First-principles data

When alpha-NbPd3 (+2.4% biaxial strain in (100), no Poisson relaxation) is calculated with r²SCAN, the mean distance to the nearest neighbour is 2.795 Å, the shortest distance from Pd to its first shell of neighbours is 2.795 Å and the longest distance from Pd to its first shell of neighbours is 2.874 Å.
When half-Heusler NiMnSb (F-43m) is calculated with r²SCAN, the volume is 17.0 Å³ per atom. As measured, NiMnSb (F-43m) has a volume of 17.35 Å³/atom (diffraction).
We ran PBE0@PBE on YAl3N4 (P3m1) and found that its calculated smallest direct gap is 4.540 eV.
When FeTaP2I2 (P-6m2) (-0.8% biaxial strain in the (0001) plane) is calculated with PBE+D3(BJ), the net moment is 0.21 μB per atom.
When Ba3ZrTi2O9 (P4mm) is calculated with HSE, the calculated smallest direct gap is 3.394 eV.
When MoTaCSi (R3m) is calculated with revTPSS (remark: doubtful: it includes the strain energy of another functional's geometry), the energy of formation is -0.30 eV per atom.
When Zr2N2O (I4/mmm) is calculated with HSE06@PBE, the calculated band gap is 2.89 eV.
We ran EAM (force field) on Fe2Co2Ni (R3m) and found that its shear modulus (Hill average) is 47.55 GPa, its Young's modulus (Hill average) is 128.7 GPa, its elastic constant C11 is 256.7 GPa, its elastic constant C12 is 108.5 GPa, its elastic constant C13 is 76.56 GPa and its elastic constant C33 is 276.3 GPa.
We ran PET-OMat-S (machine-learned potential) on Ta2V3CN4 (P3m1) and found that its volume is 9.7 Å³ per atom.
When WPCl (P-6m2) is calculated with DFT-LDA, the density of states within about 0.2 eV of the Fermi level is 0.643 states/eV per atom.
We ran PET-MAD-S 1.6 (machine-learned potential) on ZrNbO4 (P-4m2) (under biaxial strain of -1.5% in the (001) plane) and found that its volume is 10.6 Å³ per atom.
We ran PET-MAD-S 1.6+D3(BJ) (machine-learned potential) on Zn2NCl (P3m1) and found that its energy of formation is -0.48 eV per atom.
We ran RPBE+D3 on Li3PS4 (I-42m) (ε = +2% along [110], all other strain components zero) (remark: doubtful) and found that its mean electron mass is 1.33 electron masses.
When Ni3Ag3Sn2 (Pm) (-1.6% uniaxial strain along [100]) is calculated with GGA-PBEsol, the density of states within about 0.2 eV of the Fermi level is 0.484 states/eV per atom, the energy relative to the unstrained cell is 0.984 meV/atom and the uniaxial stress, positive in tension is -1.056 GPa.
When L10 FePt (P4/mmm) is calculated with DFT-LDA, the density of states within about 0.2 eV of the Fermi level is 0.694 states/eV per atom, the mean Fermi velocity is 4.896 10⁵ m/s, the spin polarisation near the Fermi level is -41.61 % and the largest spin moment on one atom is 2.890 μB. In experiments on it, the ordered moment is 2.8 μB (for Fe, by neutron diffraction, on a bulk sample).
We ran GFN1-xTB (tight binding) on ordered Ge0.125Si0.875 (Amm2) and found that its lowest optical phonon at the zone centre (negative if imaginary) is 77.61 cm⁻¹.
We ran GFN1-xTB (tight binding) on SbB3N4 (Pmm2) (remark: without LO-TO splitting) and found that its top optical phonon is 1608 cm⁻¹.
When TaWMoP3 (P3m1) is calculated with GGA-PBE, the volume is 15.0 Å³ per atom.
We ran PET-OMat-S (machine-learned potential) on RhAl (P3m1) and found that its elastic constant C44 is 35.27 GPa, its Poisson's ratio (Hill average) is 0.315, its longitudinal speed of sound in a polycrystal is 5.434 km/s, its transverse speed of sound in a polycrystal is 2.822 km/s and its elastic Debye temperature is 384.2 K.
We ran MACE-MPA-0+D3(BJ) (machine-learned potential) on Zr2S3Se (P-3m1) and found that its energy of formation is -1.57 eV per atom.
When Hg2Cd (I4/mmm) is calculated with MACE-MPA-0 (machine-learned potential) (remark: doubtful: it relaxed to a cell whose proportions differ from the given one's by over 8%), the lowest optical phonon at the zone centre (negative if imaginary) is 25.65 cm⁻¹.
We ran PET-OMat-S (machine-learned potential) on cobalt blue (CoAl2O4) (under biaxial strain of +2.4% in the (001) plane) (remark: without LO-TO splitting) and found that its top optical phonon is 725 cm⁻¹. In experiments on unstrained CoAl2O4 (Fd-3m), the highest zone-centre phonon is 755 cm⁻¹ (single crystal, Raman).
When wurtzite InSb ([11-20] axis strained uniaxially by +3.6%) is calculated with GGA-PBE, the energy relative to the unstrained cell is 6.971 meV/atom and the uniaxial stress, positive in tension is 1.712 GPa.
We ran PET-OMAD-S (machine-learned potential) on SnO2 (P4_2/mnm) (in the PbO2 lattice) and found that its bulk modulus is 69 GPa. As measured, unstrained SnO2 (rutile, P42/mnm) has a bulk modulus of 203 GPa.
We ran GGA-PBE on NiCu4 (C2/m) (under biaxial strain of +1.5% in the (001) plane) and found that its calculated band gap is 0.00 eV. As measured, unstrained Cu0.8Ni0.2 (alloy) has a band gap of 0 eV (metallic, no gap).
We ran GGA-PBEsol on ScInAlGaO6 (R3) (under biaxial strain of -0.75% in the (0001) plane) and found that its lattice constant a is 5.085 Å, its lattice constant c is 14.02 Å, its density is 5.595 g/cm³, its mean distance to the nearest neighbour is 1.945 Å, its shortest distance from Ga to its first shell of neighbours is 1.948 Å and its longest distance from Ga to its first shell of neighbours is 2.064 Å.
When ordered Zr0.5Ti0.5Si (Pmmn) is calculated with PET-OMAD-S (machine-learned potential), the lowest optical phonon at the zone centre (negative if imaginary) is -77.65 cm⁻¹.
When HfZr2O6 (C2) is calculated with GGA-PBEsol, the mean electron mass is 0.63 electron masses.
We ran PW91 on baddeleyite TiO2 (+4.5% shear, axes [001] and [010]) and found that its calculated smallest direct gap is 2.334 eV. In the lab, unstrained TiO2 (anatase, I41/amd) shows a smallest direct gap of 3.98 eV (experiment quoted from earlier work).
We ran GGA-PBE on InGaS3 (R3c) and found that its energy of formation is -0.51 eV per atom.
When SnSiO3 (Pm-3m) is calculated with revPBE, the hole mass (harmonic mean over directions) is 0.418 m_e, the shear modulus (Hill average) is 119.3 GPa, the Young's modulus (Hill average) is 299.0 GPa, the elastic constant C11 is 272.4 GPa and the elastic constant C12 is 166.1 GPa.
We ran PET-OMAD-S (machine-learned potential) on a 2D sheet of ordered W0.5Mo0.5S2 (under an in-plane biaxial strain of +2.25%) and found that its lowest optical phonon at the zone centre (negative if imaginary) is 136.0 cm⁻¹.